Calculated properties

* CdCl₆Ge (#146), sheet, thickness of 2 layers: HSE06@PBE (remark: doubtful) CBM depth below vacuum 4.95 eV
* SeTeW, sheet: r²SCAN in-plane ⟨Y_2D⟩ 107.2 N/m
* lithium gallium oxide (LiGaO₂) (#92), (0 0 1) facet, 8.0 Å thick: SevenNet-l3i5 (machine-learned potential) surface formation energy 1.28 J m-2
* BiSSbTe₂ (#160): MACE-MPA-0+D3(BJ) (machine-learned potential) E_f -0.25 eV atom⁻¹
* sodium nickel oxide (Na₂NiO₂) (#71), neutral Na antisite on the Ni site, supercell size: 35 atoms, reference: pure elements: GGA-PBEsol defect formation energy 0.36 eV
* chalcopyrite As₂SiZn: GGA-PBE V/N 22.2 Å^3/atom
* ordered Hf₀.₇₅Zr₀.₂₅O₂ (#25), substitutional vanadium on the Hf site (site 1 of 2), substituted fraction x = 1/6: B3LYP theoretical energy gap between occupied and unoccupied states 3.048 eV, largest on-site spin moment 0.951 μ_B
* alpha-GeS, sheet, thickness of 3 layers: PBE0@PBE ionization potential 5.58 eV [observed: GeS (orthorhombic layered, Pnma): ionisation energy = 5.74 eV (XPS)]
* hafnium titanium iridium silicide (HfTiIr₂Si₄) (#6), biaxially strained by +2% in the ordered crystal's own (001) plane: GGA-PBEsol lattice parameter along the a axis 4.781 Å, b 3.942 Å, cell parameter along the c axis 6.256 Å
* manganese iridium cobalt germanide (Mn₂IrCoGe₂) (#187): GGA-PBEsol lattice parameter along the a axis 4.151 Å, cell parameter along the c axis 5.183 Å
* 3R-CuInO₂, (101̄0) facet, 5.7 Å thick: LDA (remark: doubtful: it includes the strain energy of another functional's geometry) surface formation energy 1.59 J m-2
* platinum telluride (PtTe₂) (#164), substitutional Se on the Te site, substituted fraction x = 1/18: PBE+D3(BJ) density of states within about 0.4 eV of the Fermi energy 0.381 states/eV per atom
* LiBiO3 (R-3c), (11-20) surface, 8.1 Å film: LDA ionization potential 7.48 eV
* Ge₂Sb₂Se₅, neutral Se-site vacancy (next to 3 Ge and 3 Sb) in a sheet, supercell size: 36 atoms, reference: pure elements: rev-vdW-DF2 defect formation energy 2.05 eV
* L10 NiFe (P4/mmm), under -4.5% of biaxial strain in the (001) plane: GGA-PBEsol density of states within about 0.4 eV of the Fermi energy 0.910 states/eV per atom, spin polarisation in the vicinity of the Fermi level -11.91 %, largest on-site spin moment 2.326 μ_B [observed: unstrained NiFe (alloy, Fm-3m): ordered moment = 2.6 μB (for Fe, neutron diffuse scattering)]
* ZrO2 (P42/nmc), (100) surface, 9.0 Å film: RPBE ionization potential 5.13 eV